DFT results

[PBEsol] La2HgPbSi2 in Imm2, No. 44, uniaxial [100] strain of -0.75%: theoretical band gap Eg = 0.00 eV
[PBE] CdSe (cadmium selenide) in Fm-3m, No. 225: incompressibility = 61 GPa [experiment: bulk modulus = 74 GPa (6-coordinate, high-pressure phase)]
[RPBE+D3] PbSnP2 in P3m1, No. 156 (remark: doubtful): effective mass of electrons = 0.15 m_e
[PBEsol] HfNbMo2 in P2/m, No. 10: electronic density of states near the Fermi level (within about 0.2 eV) = 1.055 states/eV per atom, average electron speed at the Fermi level = 4.371 10⁵ m/s
[PBEsol] HfSe2 (hafnium diselenide), freestanding sheet, +4% in-plane biaxial strain: strain energy = 31.17 meV per atom, avg. in-plane σ2D (tension > 0) = 2.931 N/m
[optB88-vdW] ZrNbCrN3 in Imm2, on the lattice of TaNbCrN3: net spin moment = 0.33 μ_B/atom
[LDA] TiSn2S4Se2 in P3m1, No. 156 (remark: doubtful: the gap is so narrow that the bands may be crossed or inverted): theoretical band gap Eg = 0.08 eV
[PBEsol] C40 HfSn2, +2.4% equibiaxial strain in (0001): electronic density of states near the Fermi level (within about 0.2 eV) = 0.436 states/eV per atom, mean in-plane stress σ∥ (positive = tensile) = 4.950 GPa
[PBE] Fe2PtPdNi8 in P2/m, No. 10, +3% biaxial strain parallel to (001), zero out-of-plane strain: net spin moment = 0.98 μ_B/atom
[MACE-MPA-0 (machine-learned potential)] Sr3SnTi2O9 in P-3m1: single-crystal elastic constant C44 = 98.10 GPa
[PBE] SrCrO2 in P4/mmm, No. 123: net spin moment = 0.00 μ_B/atom
[PBE+U] KCr3Si2O9 in Cmcm, No. 63: heat of formation = -2.71 eV per atom
[PET-OMat-S (machine-learned potential)] SrTi2Si2 in P-3m1: average volume per atom = 24.0 Å3/atom
[PET-OMat-S (machine-learned potential)] GeSi2N4 in Pm, No. 6, -0.5% equibiaxial strain in (100): average volume per atom = 11.2 Å3/atom
[PBEsol+D3(BJ)] HAlSe2 in Pnma, No. 62 (remark: doubtful: it includes the strain energy of another functional's geometry): heat of formation = -0.47 eV per atom
[PBEsol] half-Heusler YPdSb in F-43m: incompressibility = 99 GPa
[PET-OMAD-S (machine-learned potential)] wurtzite AlAs in P63mc: Voigt–Reuss–Hill shear modulus = 35.32 GPa, aggregate Young's modulus Y (VRH) = 90.76 GPa, single-crystal elastic constant C11 = 121.9 GPa, single-crystal elastic constant C12 = 52.91 GPa, single-crystal elastic constant C13 = 35.56 GPa, single-crystal elastic constant C33 = 141.3 GPa [experiment: AlAs (F-43m): shear modulus = 44 GPa, Young's modulus = 116 GPa]
[PET-OMAD-S (machine-learned potential)] LaOs4Sb12 in Im-3, No. 204, P = 4 GPa: average volume per atom = 22.8 Å3/atom
[SevenNet-l3i5 (machine-learned potential)] FeCoNi2 in F-43m: heat of formation = 0.02 eV per atom
[PBE] hexagonal zinc sulfide, -1% equibiaxial strain in (0001): theoretical band gap Eg = 2.09 eV [experiment: unstrained ZnS (2H, P63mc): band gap = 3.91 eV (2 K, gap at Gamma)]
[PBEsol] SbInSe2Te, sheet, +0.5% biaxial strain in its plane: strain energy = 0.365 meV per atom, avg. in-plane σ2D (tension > 0) = 0.428 N/m
[PBE+D3(BJ)] ordered TiNCl0.5Br0.5 in Pmm2, No. 25, +1.5% equibiaxial strain in (001) (remark: without LO-TO splitting): maximum zone-center phonon frequency (no LO-TO splitting) = 611 cm^-1
[vdW-DF2] WReSe2Te2 in P3m1, No. 156: theoretical band gap Eg = 0.00 eV
[PET-OMAD-S (machine-learned potential)] Sn3N4 in P31c: Voigt–Reuss–Hill shear modulus = 45.56 GPa, aggregate Young's modulus Y (VRH) = 122.2 GPa, single-crystal elastic constant C11 = 185.9 GPa, single-crystal elastic constant C12 = 98.44 GPa, single-crystal elastic constant C13 = 96.45 GPa, single-crystal elastic constant C33 = 200.7 GPa [experiment: Sn3N4 (γ, spinel, Fd-3m): shear modulus = 64 GPa (nanoindentation)]
[PBE] ordered In0.5Ga0.5Sb in P3m1, No. 156, uniaxial [1-100] strain of +3%: mean transverse normal strain = -0.736 %
[r2SCAN+rVV10] ordered Sn1.5Si0.5C in P3m1, No. 156: D_calc = 6.016 g/cm3, average nearest-neighbor distance = 2.124 angstrom, length of lattice vector a = 3.253 angstrom, cell parameter along the c axis = 12.30 angstrom, d_avg (Sn site to first-shell neighbours) = 2.421 angstrom
[HSE06] Cd2AsCl, sheet (remark: doubtful): electron affinity (EA) = 4.47 eV
[PET-OMat-S (machine-learned potential)] YCo2Ge2 in I4/mmm: average volume per atom = 15.9 Å3/atom
[PBEsol] ordered InAs0.75Sb0.25 in Cm, No. 8, +1% equibiaxial strain in (001): average volume per atom = 30.1 Å3/atom
[PBE] K2CuF4 (potassium tetrafluorocuprate(II)) in C2/m, No. 12: average volume per atom = 15.9 Å3/atom [experiment: K2CuF4 (I4/mmm): volume = 15.64 Å³/atom (diffraction)]
[PBE] WO3 (tungsten trioxide) in P4/nmm, No. 129: aggregate shear-wave velocity VS = 3.760 km/s, θD from elastic constants = 513.3 K [experiment: WO3 (phase not stated): Debye temperature = 380 K (1 to 55 K, calorimetric, heat capacity)]
[PBEsol] LiGaSiO4 in C2/m, No. 12, P = 12 GPa: εs = 9.4